Calculated properties

Compound, Space group, System, Functional, Remark, Result, expt.
Sr2SnRuO6, I4/m, -, r²SCAN, -, calculated band gap 0.3 eV, -
orthorhombic Ni4Pt4CoFe3, #25, uniaxial strain ε = +2% along [100], GGA-PBE, -, net moment 1.3 μB/atom, -
Ir3Pd, Pm-3m, -, LDA, without LO-TO splitting, top optical phonon 218 cm-1, -
TiSi2GeO8, P-1, at 16 GPa, r²SCAN, -, volume 8 Å³/atom, -
Cu, Fm-3m, -, GGA-PBEsol, -, volume 11 Å³/atom, volume 11.81 Å³/atom (diffraction)
NaCl-type AgCl, -, +3% isotropic strain within the (110) plane, GFN1-xTB (tight binding), -, "energy relative to the unstrained cell 5.537 meV/atom; mean in-plane stress, positive in tension 1.338 GPa", -
CoAuZn2, P4/mmm, -, PET-OMat-S (machine-learned potential), -, elastic constant C44 68.05 GPa; Poisson's ratio (Hill average) 0.362, -
hexagonal VTaC2, #187, "under uniaxial strain of +2% in the [0001] direction, other dimensions fixed", LDA, -, "density of states within about 0.2 eV of the Fermi level 0.487 states/eV per atom; energy relative to the unstrained cell 5.895 meV/atom; uniaxial stress, positive in tension 9.451 GPa", -
cubic ordered CsI0.5Br0.5, #225, +1.6% isotropic strain within the (001) plane, LDA, -, "energy relative to the unstrained cell 2.040 meV/atom; mean in-plane stress, positive in tension 0.544 GPa", -
tetragonal InY3N4, #139, -, r²SCAN, -, shear modulus (Hill average) 113.1 GPa; Young's modulus (Hill average) 277.0 GPa; elastic constant C11 308.1 GPa; elastic constant C12 91.91 GPa; elastic constant C13 103.7 GPa, -
B2PN, P-4m2, -, LDA, -, lowest optical phonon at the zone centre (negative if imaginary) 407.4 cm⁻¹, -
cubic PdSe2, -, -0.75% isotropic strain within the (110) plane, optB86b-vdW, -, density of states within about 0.4 eV of the Fermi level 0.581 states/eV per atom, -
orthorhombic Pb3SSeTe, #44, -, GGA-PBE, -, energy of formation -0.5 eV/atom, -
Sc3GaO6, R3, +2.4% uniaxial strain along [1-100], LDA, -, lattice constant c 13.76 Å; density 4.588 g/cm³; mean distance to the nearest neighbour 1.994 Å; shortest distance from Sc to its first shell of neighbours 2.016 Å; longest distance from Sc to its first shell of neighbours 2.200 Å; mean transverse strain -0.829 %, -
H2FeSeO5, C2/c, -, GGA-PBE, -, volume 12 Å³/atom, -
monoclinic ordered PtPdGe0.5Si0.5, #8, -, r²SCAN, -, energy of formation -0.6 eV/atom, -
orthorhombic AlP2N3, #42, -, optB88-vdW, -, energy of formation 0.1 eV/atom, -
MgZnGe2O4, Pm, Pm order with 50% unlike pairs, r²SCAN, -, lattice constant a 5.317 Å; lattice constant b 3.132 Å; lattice constant c 6.942 Å; density 4.304 g/cm³; mean distance to the nearest neighbour 1.894 Å, -
hexagonal TiWS2Te2, #187, -, rev-vdW-DF2, -, energy of formation -0.7 eV/atom, -
tetragonal GaTiLa2O6, #123, under an applied pressure of 5 GPa, r2SCAN+D3(BJ)-ATM, doubtful, density of states at the Fermi level 0.272 states/eV per atom; spin polarisation near the Fermi level 67.90 %, -
InGaAlP3, P3m1, +2% biaxial strain in the (0001) plane, PET-OMat-S (machine-learned potential), -, "energy relative to the unstrained cell 8.307 meV/atom; mean in-plane stress, positive in tension 2.856 GPa", -
trigonal Ge7C, #156, "[0001], [1-100] shear strain component = +1.5%", GGA-PBE, doubtful, density of states within about 0.4 eV of the Fermi level 0.120 states/eV per atom, -
orthorhombic AlCuSe2, #38, -, rev-vdW-DF2, -, density of states within about 0.2 eV of the Fermi level 0.200 states/eV per atom; mean Fermi velocity 8.460 10⁵ m/s, -
orthorhombic AlCuTa2, #47, -, revTPSS, -, calculated band gap 0.0 eV, -